DFT results

| Crystal | Space group | System | Functional | Result | observed |
|---|---|---|---|---|---|
| In6SnO14H7 | P1 | - | r²SCAN | atomic volume 10.2 Å^3/atom | - |
| cubic BAs | - | - | r²SCAN | density 5.19 g/cm^3; formation energy with respect to competing phases 22 meV atom⁻¹; E_coh 4.61 eV per atom | density = 5.22 g/cm³ |
| Co3MnY2 | R-3m | (01-12) surface plane | r²SCAN | γ_surf 1.50 J/m2 | - |
| Zn2InPSe2 | Imm2 | temperature: 300 | Boltzmann equation in r²SCAN+rVV10 | mean phonon thermal conductivity κph at 300 K calculated using r2SCAN with van der Waals corrections 12.5 W m-1 K-1; minimum over directions of the lattice thermal conductivity κl at 300 K from r2SCAN Boltzmann transport 11.57 W m-1 K-1; highest-to-lowest directional ratio of lattice thermal conductivity κl at 300 K obtained by solving the BTE with r2SCAN force constants 1.19; mean fractional phonon linewidth at T = 300 K from r²SCAN Boltzmann transport calculations 0.83 %; wave-like tunneling fraction of the lattice thermal conductivity at 300 K from the Boltzmann transport equation with r2SCAN 0.81 % | - |
| RhPO4 | Imma | - | r²SCAN | density 4.48 g/cm^3; formation energy with respect to competing phases -28 meV atom⁻¹; E_coh 5.09 eV per atom | - |
| Zn2BaTlKSi2Te8 | P222 | - | HSE | calculated Eg^dir 1.93 eV; calculated Eg^SOC 1.67 eV; density 5.27 g/cm^3; formation energy with respect to competing phases 7 meV atom⁻¹ | - |
| ZrHf3N4 | P6_3/mmc | - | r²SCAN | bulk modulus B 272 GPa | - |
| YAG (Y3Al5O12) | Ia-3d | - | HSE | calculated band gap Eg 6.26 eV | band gap = 8.0 eV |